* HgMo6S8 (mercury molybdenum sulfide) (R-3): r2SCAN ρ 6.11 g/cm³, E_compound − E_competing phases 37 meV per atom, cohesive energy of the solid 4.60 eV/atom, Fermi-level density of states 0.55 per eV per atom
* Ti-Ta-Re compound TiTaRe2 (Fm-3m): r²SCAN, with independent particles extinction coefficient k of the film at 365 nm 2.64, film refractive index at 365 nm 4.08
* NbON (niobium oxynitride) (Pca2_1): DD-RSH-CAM with spin-orbit coupling theoretical band gap 2.37 eV; vs observed: NbON (P21/c): optical gap = 2.1 eV (at an unstated temperature, on a film)
* Al4 Mg1 P6 Si1 (C222): r2SCAN average volume per atom 20.6 Å³ per atom
* 1T-tantalum diselenide, wavelength: 633, thickness: 10: r²SCAN, from the optical spectrum free-carrier plasma frequency ω_p 4.77 eV; vs observed: TaSe2 (P63/mmc): plasma energy = 0.746 eV (along c, from the spectral weight below 2,000 cm⁻¹, by infrared reflectivity, on a single crystal)
* Ir-Al compound Ir2Al3 (I4/mmm): r2SCAN theoretical band gap 0.00 eV
* ordered Hg0.75Zn0.25S (I-42m), temperature: 600, bands: hse06, carriers: electrons, doping: 19: AMSET without the carriers' screening of phonons (r²SCAN's bands fitted to HSE06's, with spin-orbit coupling) electron mobility at 600 K (AMSET) 143 cm² V⁻¹ s⁻¹, μ_e (AMSET, 600 K, second-best axis) 143 cm² V⁻¹ s⁻¹, fraction of electron scattering due to polar phonons in the pure crystal at 600 K 97 %, polar optical phonon scattering rate of electrons in the pure crystal at 600 K 98.0 per ps, electron mobility at n = 10¹⁹ cm⁻³ and 600 K (AMSET) 113 cm² V⁻¹ s⁻¹, electrical conductivity σ calculated with AMSET for 10¹⁹ cm⁻³ electron doping at 600 K 181 S/cm
* wurtzite lithium fluoride: r2SCAN ε_∞ (r2SCAN) 1.83; vs observed: LiF (Fm-3m): electronic permittivity = 1.9 (table mostly at 300 K)
* W-Rh-Pd compound WRhPd (Imm2): r2SCAN enthalpy of formation -0.13 eV/atom
* Ge1 K1 Sb1 (R3m): r²SCAN+rVV10 average volume per atom 31.5 Å³ per atom
* BaC6Te (R3c): r2SCAN static dielectric constant ε_0 18.2
* CdTaNbO6 (cadmium tantalum niobium oxide) (P3): r2SCAN enthalpy of formation -2.64 eV/atom
* Cd1 Cl4 O2 Tm2 (P-3m1): r²SCAN+D4 ρ 5.61 g/cm³, E_compound − E_competing phases 4 meV per atom
* MgTiTaN3 (magnesium titanium tantalum nitride) (P-6m2): r2SCAN average volume per atom 10.0 Å³ per atom
* Hf2 Os2 Pd1 Pt1 Sb4 Zr2 (R3m): Meep, on r²SCAN with the gap of HSE06 extinction ratio of the wire grid at 365 nm 54.9 dB, transmission of the wire grid at 365 nm 58 %
* Al1 B1 Ca1 O4 (C2/c): HSE06 theoretical smallest direct gap 6.52 eV
* Cs2 Mg1 Mo4 O16 Ti1 (P-1), (10-1) surface plane: r2SCAN (remark: may be polar) surface energy γ 0.34 J m-2
* CuSc2AsS2 (R3m): HSEsol enthalpy of formation -1.54 eV/atom
* Al2 C1 N1 (P-4m2): r2SCAN theoretical band gap 0.00 eV
* Bi2 Cs2 O12 V2 W1 (C2/c), (31-2) surface plane: r2SCAN surface energy γ 0.34 J m-2
* YBiTiO5 (yttrium bismuth titanium oxide) (Pnma): HSE06+D3 theoretical band gap 3.71 eV
* rhombohedral Lu6MoO12: r2SCAN bulk modulus B 167 GPa
* Li-Y-Mg compound LiYMg8 (P3m1): r2SCAN average volume per atom 23.7 Å³ per atom
* PdUS2 (palladium uranium sulfide) (P2_1/c): r2SCAN (remark: without LO-TO splitting) maximum zone-center phonon frequency (no LO-TO splitting) 313 cm^-1